Formula, Symmetry, Case, Functional, Remark, Result, measured
rock-salt ZrN, Fm-3m, +1.2% biaxial strain in the (001) plane, DFT-PBE, -, volume per atom 12.4 Å^3/atom, unstrained ZrN (Fm-3m): volume = 11.99 Å³/atom (diffraction)
HfSiS₄, No. 141, -, DFT-PBEsol, -, volume per atom 20.4 Å^3/atom, -
Ru₄Al₃Si, No. 229, -, PET-OMAD-S (machine-learned potential), -, "modulus of rigidity (Hill average) 111.0 GPa; VRH Young's modulus 284.8 GPa; highest Gamma-point phonon wavenumber of the calculated cell 371.6 cm^-1; mixing enthalpy with respect to Pm3̄m RuAl and Pm3̄m RuSi -40.61 meV per atom; Hill-averaged Poisson ratio 0.283; speed of sound (longitudinal, polycrystalline) 6.648 km/s", -
Li₃Au, No. 225, -1.5% [001] uniaxial strain, DFT-PBEsol, -, volume per atom 15.0 Å^3/atom, unstrained Li3Au (Fm-3m): volume = 15.64 Å³/atom (diffraction)
cubic perovskite cesium cadmium fluoride, No. 221, -, DFT-PBEsol, doubtful, reciprocal of the direction-averaged inverse hole effective mass 1.050 mₑ, -
Sc₄Ag₃Rh, No. 229, -, DFT-PBEsol, -, density of states within about 0.4 eV of the Fermi energy 0.819 states/eV per atom; modulus of rigidity (Hill average) 38.70 GPa; VRH Young's modulus 103.5 GPa; highest Gamma-point phonon wavenumber of the calculated cell 239.5 cm^-1; mixing enthalpy with respect to Pm3̄m ScRh and Pm3̄m ScAg 36.64 meV per atom; Hill-averaged Poisson ratio 0.337, -
ordered CdS₀.₅Se₀.₅, No. 115, ε_biax = -1.6% in the (001) plane, WC, -, electron effective mass 0.07 mₑ, -
TaTiMoP3, P3m1, -, DFT-r2SCAN, without LO-TO splitting, ω_max(Γ) 401 cm^-1, -
fluorite-type nickel disilicide, -, at 15 GPa, DFT-PBEsol, -, ρ(300 K) 11.3 micro-ohm cm, "NiSi2 (Fm-3m) at ambient pressure: resistivity = 50 μΩ cm (approximate value, silicide formed at 750 C)"
lutetium arsenate (LuAsO₄), No. 141, -, DFT-r2SCAN, -, computed band gap 4.36 eV, -
Lu, P63/mmc, -, PBE+SOC, -, computed band gap 0.00 eV, "band gap = 0 eV (a metal, no gap)"
rutile GeO2, P42/mnm, -0.5% biaxial strain in the (001) plane, DFT-PBEsol, -, perpendicular strain ε⊥ along the (001) normal 0.322 %, -
InAl₂P₂As, No. 119, -, DFT-PBEsol, -, transverse acoustic velocity vT in polycrystalline form 3.233 km/s; Debye temperature derived from elastic moduli 378.1 K, -
Ga₂PN, No. 156, -, DFT-PBEsol, -, bulk modulus B0 111 GPa, -
L10 PtZn, No. 123, -, PBEsol+SOC, -, density of states within about 0.2 eV of the Fermi energy 0.220 states/eV per atom; average electron speed at the Fermi level 10.84 10⁵ m/s, -
YInN₂, No. 156, -, DFT (LDA), -, computed lowest direct band-gap energy E_dir 0.735 eV, -